HSE12 gives the (110) surface of Y5IrZn4 [P4/mmm] (7.4 Å film) an average DOS within approximately ±0.2 eV of the Fermi level of 0.564 states/eV per atom.

HSE06 gives orthorhombic BiMg2PO6 [No. 63] a V/N of 12.3 Å3/atom. In the lab, BiMg2PO6 (Pnma) shows a volume of 12.25 Å³/atom (diffraction).

OFR2 gives monoclinic HfSc3LuN4 [No. 8] (remark: doubtful: it includes the strain energy of another functional's geometry) an energy of mixing ΔE_mix (reference states: Sc4HfN4 and Lu4HfN4, both in space group I4/m) of 10.36 meV per atom.

r2SCAN gives trigonal La3Te2S(10-10) [No. 164] (11.2 Å film) a mean nearest-neighbour distance of 3.020 Å, a separation of the film's two opposite outermost atomic planes of 10.32 Å and a minimum nearest-neighbour distance of 2.831 Å.

r2SCAN predicts that monoclinic AgAsO3(110) [No. 12] (8.2 Å film) has an ionization energy of 6.01 eV.

LDA gives Ge2SeTe [Pmc21] a directionally averaged hole effective mass (harmonic mean) of 0.413 m0.

AM05 predicts that a substitutional sodium atom in diamond cubic Sn (1 in 32) (remark: doubtful: it includes the strain energy of another functional's geometry) has a substitution energy of 1.63 eV.

r2SCAN gives a silver atom occupying a copper lattice site (site 1 of 5) in trigonal Bi3Sn3Cu5Au [No. 156] (1 in 15) a cell length a of 4.320 Å, a c of 15.59 Å, an avg. dopant–NN distance (8 neighbors) of 2.830 Å and a relative change in volume per atom of 1.257 %.

HSE06 gives triclinic PdNiPt4Ir6 [No. 2] a V/N of 14.2 Å3/atom.

MGGAC gives a neutral vacant yttrium site in trigonal Pt2YSrP2 [No. 164] (24-atom cell) an average DOS within approximately ±0.4 eV of the Fermi level of 0.464 states/eV per atom.

LDA gives an iron atom occupying a phosphorus lattice site in orthorhombic Mg2PN3 [No. 36] (1 in 6) a total magnetization of the cell of 1 μ_B and a maximum site-projected spin moment of 0.700 μ_B.

PBEsol gives the (110) surface of La5YAg4 [P4/mmm] (5.3 Å film) (remark: doubtful) an average DOS within approximately ±0.2 eV of the Fermi level of 1.547 states/eV per atom.

PBEsol gives the (10-10) surface of Ir2B3 [P63/mmc] (10.7 Å film) a calculated band gap Eg of 0.00 eV.

AM05 gives the (110) surface of ScPd5Zn4 [P4/mmm] (6.7 Å film) (remark: doubtful: it includes the strain energy of another functional's geometry) a surface energy σ of 1.43 J m-2.

SevenNet-0 (machine-learned potential) gives monoclinic Ni4Ru5CoRh2 [No. 8] a V/N of 12.8 Å3/atom.

r2SCAN gives a (100) film of Ti2RuSi2 (about 9 Å thick (on the ordered crystal's own axes), with V for the outermost Ti) an average DOS within approximately ±0.2 eV of the Fermi level of 0.722 states/eV per atom.

PET-OMAD-S (machine-learned potential) predicts that a neutral Ru-on-Ta antisite in TaRuSi [Pnma] (24-atom cell, from the pure elements) has an energy of formation of 0.91 eV.

vdW-DF2 gives a neutral N vacancy in VNCl4 [P-1] (36-atom cell, from the pure elements) (remark: doubtful: it includes the strain energy of another functional's geometry) an energy of formation of -1.50 eV.

SOGGA gives monoclinic PtIr2Ge4(001) [No. 12] (16.9 Å film) (remark: doubtful: it includes the strain energy of another functional's geometry) a surface energy σ of 1.54 J m-2.

r2SCAN gives an iridium atom occupying a bismuth lattice site in rhombohedral Bi2Se3 (1 in 14) (remark: doubtful: it includes the strain energy of another functional's geometry) a substitution energy of 1.11 eV.

r2SCAN+D3(BJ)-ATM predicts that HfTi2Sb [Cmcm] has a V/N of 19.3 Å3/atom.

HSE06 gives a neutral hydrogen interstitial defect in orthorhombic Mn [No. 63] (24-atom cell, from the pure elements) (remark: doubtful: it includes the strain energy of another functional's geometry) an energy of formation of -0.32 eV.

LDA predicts that a neutral vacant niobium site in cubic ordered Ta0.25Nb0.75C [No. 221] (32-atom cell) has an average DOS within approximately ±0.4 eV of the Fermi level of 0.343 states/eV per atom.

PET-OMat-S+D3(BJ) (machine-learned potential) gives trigonal Zn2HgS3(11-20) [No. 156] (9.7 Å film) a surface energy σ of 0.49 J m-2.

HSE06 gives the (11-20) surface of Cu3Al4 [R3m] (5.5 Å film) (remark: doubtful: the cells may differ in a second way, such as a distortion that only some of them made, so their differences needn't come from the stated change) an average DOS within approximately ±0.2 eV of the Fermi level of 0.340 states/eV per atom.

PBEsol+DMFT gives the (010) surface of TiPdSi [Pnma] (5.6 Å film) a highest long-lived on-site d-electron moment in the paramagnetic (PM) phase of 0.364 μ_B, a maximum instantaneous local moment of a d shell of 1.684 μ_B and a m*/m_band of 1.230.

HSE12s predicts that rhombohedral V2CAs2 [No. 166] has a calculated band gap Eg of 0.00 eV.

AM05 gives tetragonal AuRhFe2(100) [No. 139] (7.6 Å film) a net spin moment of 1.72 Bohr magnetons per atom.

HSE06 gives Cd substituting for Ag in SrPtAgGa2 [Cmme] (1 in 6) (remark: doubtful: it includes the strain energy of another functional's geometry) a substitution energy of -0.14 eV.

r2SCAN predicts that tetragonal ordered HfCuSn0.5Si0.5P [No. 115] has a cell length a of 3.677 Å, a c of 9.478 Å, a theoretical density of 8.977 g/cc, a mean nearest-neighbour distance of 2.551 Å and an average bond length from P to its 8 closest atoms of 2.587 Å.

PBEsol gives a neutral vacant scandium site in tetragonal HfSc2Mg [No. 123] (48-atom cell) an average DOS within approximately ±0.4 eV of the Fermi level of 1.075 states/eV per atom.

r2SCAN predicts that trigonal Al2CuNi2(11-20) [No. 156] (7.9 Å film) has a surface energy σ of 1.73 J m-2.